Simulation summary

DFT (r2SCAN) run on SrZnCdF6 (P312), -1% biaxial strain in the (0001) plane finished: lattice constant a = 5.506 Å, c-axis length = 5.241 Å, density = 4.578 g cm⁻³, mean nearest-neighbour (NN) spacing = 2.099 Å, distance from fluorine to the closest atom in its first coordination shell = 2.034 Å, longest F–neighbour distance in the first coordination sphere = 2.439 Å
DFT (r2SCAN) run on Ge11Si5 (#156) finished: lattice constant a = 3.949 Å, c-axis length = 25.93 Å, density = 4.455 g cm⁻³, mean nearest-neighbour (NN) spacing = 2.411 Å
DFT (r2SCAN) run on Zn2Mg3Te5 (#119), under uniaxial strain of +1.5% in the [001] direction finished: lattice constant a = 4.435 Å, c-axis length = 32.31 Å, density = 4.398 g cm⁻³, mean nearest-neighbour (NN) spacing = 2.722 Å, distance from tellurium to the closest atom in its first coordination shell = 2.678 Å, longest Te–neighbour distance in the first coordination sphere = 2.790 Å
DFT (r2SCAN) run on sphalerite (zinc monosulfide) finished: lattice constant a = 5.389 Å, density = 4.135 g cm⁻³, mean nearest-neighbour (NN) spacing = 2.334 Å, S–neighbour distance averaged over the 4 closest atoms = 2.334 Å [experiment: a = 5.406 Å (zincblende), density 4.09 g/cm³ (α, cubic, 293 K)]
DFT (r2SCAN) run on NbTaCN (#186) finished: lattice constant a = 3.124 Å, c-axis length = 10.56 Å, density = 11.15 g cm⁻³, mean nearest-neighbour (NN) spacing = 2.189 Å
DFT (PBEsol) run on rutile germanium(IV) oxide (#136) finished: lattice constant a = 4.426 Å, c-axis length = 2.887 Å, density = 6.144 g cm⁻³, mean nearest-neighbour (NN) spacing = 1.885 Å, Ge–neighbour distance averaged over the 6 closest atoms = 1.896 Å [experiment: a = 4.395, c = 2.859 Å (rutile), density 6.24 g/cm³ (tetragonal)]
DFT (r2SCAN) run on Cu2SiS3 (Cmc21), +1% uniaxial strain along [100] finished: lattice constant a = 11.02 Å, cell length b = 6.328 Å, c-axis length = 6.032 Å, density = 3.970 g cm⁻³, mean nearest-neighbour (NN) spacing = 2.174 Å, distance from silicon to the closest atom in its first coordination shell = 2.101 Å [experiment: Cu2SiS3 (high-temperature form, Cmc21): a = 3.684, c = 6.004 Å (298 K, on the paper's own axes); unstrained Cu2SiS3 (high-temperature form, Cmc21): density 3.81 g/cm³]
r²SCAN+D3(BJ) run on TiHfSe4 (#12) finished: lattice constant a = 6.329 Å, cell length b = 3.658 Å, c-axis length = 12.22 Å, density = 6.366 g cm⁻³, mean nearest-neighbour (NN) spacing = 2.609 Å, Ti–neighbour distance averaged over the 6 closest atoms = 2.573 Å
DFT (r2SCAN) run on scheelite-type calcium molybdenum oxide, biaxially strained by +2% in the (001) plane finished: lattice constant a = 5.331 Å, c-axis length = 11.22 Å, density = 4.168 g cm⁻³, mean nearest-neighbour (NN) spacing = 1.888 Å, distance from calcium to the closest atom in its first coordination shell = 2.433 Å, longest Ca–neighbour distance in the first coordination sphere = 2.533 Å [experiment: unstrained CaMoO4 (powellite, tetragonal, I41/a): density 4.256 g/cm³ (X-ray); unstrained CaMoO4 (scheelite, I41/a): a = 5.226, c = 11.43 Å (298 K, X-ray diffraction)]
DFT (r2SCAN) run on tungsten diarsenide (#12), biaxially strained by +1% in the (001) plane finished: lattice constant a = 9.162 Å, cell length b = 3.382 Å, c-axis length = 7.685 Å, density = 10.71 g cm⁻³, mean nearest-neighbour (NN) spacing = 2.557 Å, distance from arsenic to the closest atom in its first coordination shell = 2.457 Å [experiment: WAs2 (C2/m): a = 9.079, b = 3.318, c = 7.692 Å (on the paper's own axes)]
DFT (PBEsol) run on KClF2 (#12) finished: lattice constant a = 7.539 Å, cell length b = 4.305 Å, c-axis length = 5.628 Å, density = 2.108 g cm⁻³, mean nearest-neighbour (NN) spacing = 2.066 Å, Cl–neighbour distance averaged over the 2 closest atoms = 1.866 Å
DFT (r2SCAN) run on Al3P2As (I-4m2) finished: lattice constant a = 3.919 Å, c-axis length = 16.60 Å, density = 2.837 g cm⁻³, mean nearest-neighbour (NN) spacing = 2.390 Å
DFT (r2SCAN) run on AuTa4 (#69), biaxially strained by -3% in the (010) plane finished: lattice constant a = 3.329 Å, cell length b = 4.713 Å, c-axis length = 22.09 Å, density = 17.64 g cm⁻³, mean nearest-neighbour (NN) spacing = 2.754 Å, distance from tantalum to the closest atom in its first coordination shell = 2.749 Å
DFT (r2SCAN) run on CoCrNb (#74), at 6 GPa finished: lattice constant a = 4.630 Å, cell length b = 4.878 Å, c-axis length = 6.763 Å, density = 8.863 g cm⁻³, mean nearest-neighbour (NN) spacing = 2.481 Å, distance from chromium to the closest atom in its first coordination shell = 2.315 Å
DFT (r2SCAN) run on Cu2PtNiSr4P4 (#44), biaxially strained by -1% in the (001) plane finished: lattice constant a = 3.994 Å, cell length b = 17.51 Å, c-axis length = 7.035 Å, density = 5.774 g cm⁻³, mean nearest-neighbour (NN) spacing = 2.583 Å, distance from phosphorus to the closest atom in its first coordination shell = 2.218 Å
r²SCAN+D3(BJ) run on Tl2O2ClI (#25), biaxially strained by +1.2% in the (001) plane finished: lattice constant a = 3.885 Å, cell length b = 4.213 Å, c-axis length = 8.747 Å, density = 6.997 g cm⁻³, mean nearest-neighbour (NN) spacing = 2.415 Å, distance from oxygen to the closest atom in its first coordination shell = 2.220 Å